crystal, symmetry, system, functional, remark, result, expt.
Ga2 In2 S1 Se3, No. 156, -2% biaxial strain in the (0001) plane, GGA-PBEsol, -, effective mass of electrons 0.14 m_0, -
Sc2S2Se, I-4m2, at 3 GPa, PW91, -, calculated energy gap 0.43 eV, -
lanthanum yttriate (LaYO3), No. 156, -, PBE0@PBE, -, calculated energy gap 6.54 eV, -
O6 Sn1 Sr2 Zr1, No. 87, -, SevenNet-0 (machine-learned potential), -, formation energy per atom -2.78 eV atom⁻¹, -
S3 Te1 Ti1 W1, No. 156, -, rev-vdW-DF2, -, density of states within about 0.2 eV of the Fermi energy 0.604 states/eV per atom, -
Re2WMoTe8, Pm, -, optB88-vdW, -, formation energy per atom 0.01 eV atom⁻¹, -
rock-salt RbF, Fm-3m, -3% biaxial strain in the (110) plane, RPBE+D3, -, E_strained − E_unstrained 6.665 meV/atom; mean in-plane stress (negative in compression) -1.267 GPa, -
Cr1 Fe1 Ni1 Pt1, No. 25, -, GGA-PBEsol, -, formation energy per atom -0.11 eV atom⁻¹, -
As1 In2 P1, No. 216, -, revPBE, doubtful: the gap is so narrow that the bands may be inverted, harmonic average of the effective mass of holes over crystal directions 0.051 m_0, -
As2 Ba1 Zn2, No. 62, -1.5% uniaxial strain along [100], LDA, -, a 9.588 Å; lattice constant b 4.204 Å; lattice constant c 10.69 Å; ρ 6.440 g/cm3; mean nearest-neighbour (NN) spacing 2.608 Å; min. As–1NN distance 2.448 Å, "As2 Ba1 Zn2 (Pnma): a = 10.01, b = 4.246, c = 10.91 Å (diffraction, on the paper's own axes)"
Cd4 S2 Se1 Te1, No. 156, P3m1 order with 30% unlike pairs, r²SCAN+D3(BJ), doubtful: it includes the strain energy of another functional's geometry, energy measured from that of the P3m1 ordering with an unlike-pair fraction of 40% -0.906 meV/atom, -
MoZrSe4, P-6m2, +1% biaxial strain in the (0001) plane, rev-vdW-DF2, without LO-TO splitting, maximum zone-center phonon frequency (no LO-TO splitting) 295 cm⁻¹, -
Ba1 Bi1 Na1 Nb1 O6, No. 216, -, r²SCAN, -, V/N 14.7 Å³/atom, -
GdTiO3, Pm-3m, -, MACE-MPA-0 (machine-learned potential), -, formation energy per atom -3.20 eV atom⁻¹, -
Ni1 Pt1 Sn2 Zr2, No. 160, -, GGA-PBE, -, calculated min. direct gap 1.043 eV, -
Ba1 Nb1 O6 Sr1 Zr1, No. 216, -, SCAN, -, density of states within about 0.2 eV of the Fermi energy 0.210 states/eV per atom, -
zinc blende gallium(III) nitride, No. 216, -, HSE06@PBE, -, calculated min. direct gap 3.025 eV, "band gap = 3.23 eV (zincblende, 298 K)"
Fe4 Si3 Sn1, No. 146, -, PET-OMat-S (machine-learned potential), -, formation energy per atom -0.20 eV atom⁻¹, -
I1 N1 Sb4, No. 156, -, optB88-vdW, -, V/N 28.2 Å³/atom, -
C1 Si11, No. 8, +4.5% shear strain between [010] and [001], GFN1-xTB (tight binding), -, density of states within about 0.4 eV of the Fermi energy 0.117 states/eV per atom; E_strained − E_unstrained 3.534 meV/atom; shear stress component 1.514 GPa, -
C1 Ge3, No. 156, -, GFN1-xTB (tight binding), -, lowest optical phonon frequency at Γ (imaginary shown as negative) 42.28 cm⁻¹, -
ScGaO3, C2/m, -2% uniaxial strain along [100], GGA-PBEsol, -, E_strained − E_unstrained 2.354 meV/atom; stress along the uniaxial loading direction (positive for tension) -2.963 GPa, -
β-quartz silicon dioxide, -, -1.2% biaxial strain in the (10-10) plane, SevenNet-0 (machine-learned potential), -, V/N 13.9 Å³/atom, unstrained SiO2 (P6222): volume = 13.23 Å³/atom (diffraction)
CdZnW2O8, P2, -3% uniaxial strain along [010], LDA, -, E_strained − E_unstrained 4.295 meV/atom; stress along the uniaxial loading direction (positive for tension) -3.881 GPa, -
As2 Ga5 N1 P2, No. 160, -, PET-OMAD-S (machine-learned potential), -, lowest optical phonon frequency at Γ (imaginary shown as negative) 43.85 cm⁻¹, -
PbSiSb2, R3m, -, PET-OMat-S (machine-learned potential), without LO-TO splitting, maximum zone-center phonon frequency (no LO-TO splitting) 258 cm⁻¹, -
zinc metasilicate (ZnSiO3), No. 12, -, HSE06@PBE, -, calculated energy gap 5.06 eV, -
rock-salt AgF, Fm-3m, -1% biaxial strain in the (110) plane, LDA, -, Fermi-surface average of vF 2.257 10⁵ m/s; E_strained − E_unstrained -0.211 meV/atom; mean in-plane stress (negative in compression) 0.191 GPa, -
Bi2 Br2 Cl1 I3, -, free-standing 2D crystal, MS2, doubtful: it includes the strain energy of another functional's geometry, formation energy per atom -0.72 eV atom⁻¹, -
Ge2 Ni1 Pt1, No. 11, +1% biaxial strain in the (001) plane, GGA-PBE, -, a 5.575 Å; lattice constant b 3.679 Å; lattice constant c 6.040 Å; ρ 10.70 g/cm3; mean nearest-neighbour (NN) spacing 2.427 Å; min. Ge–1NN distance 2.362 Å, -
Ag1 Mn2 Ni1 Sb2, No. 160, -, RPBE, -, density of states within about 0.2 eV of the Fermi energy 0.296 states/eV per atom; spin polarization around the Fermi energy 20.73 %; maximum spin magnetic moment on a single atom 4.031 μ_B, -
B3 aluminium arsenide, -, "+1.5% biaxial strain in the (001) plane, other dimensions held", GGA-PBE, -, mean high-frequency relative permittivity 9.812, unstrained AlAs (F-43m): electronic permittivity = 8.16 (300 K)